Simulation summary

formula; space group; case; theory; remark; calculated minimum vertical band gap [eV]; experiment
PbSi₇C₈; No. 156; -3% uniaxial strain along [0001]; PBE+D3(BJ); doubtful: the gap is so narrow that the bands may be crossed or inverted; 1.718; -
SrPbTi₂O₆; No. 121; +2.25% biaxial strain in the (110) plane; PBEsol+U; -; 2.098; -
sphalerite ZnSe; -; -0.75% biaxial strain in the (110) plane; GW (G0W0@PBE); -; 2.377; unstrained ZnSe (zincblende, F-43m): band gap = 2.7 eV (298 K)
ilmenite ZnSnO₃; -; -; DFT (PBEsol); -; 1.522; optical gap = 3.7 eV (at an unstated temperature, by optical absorption)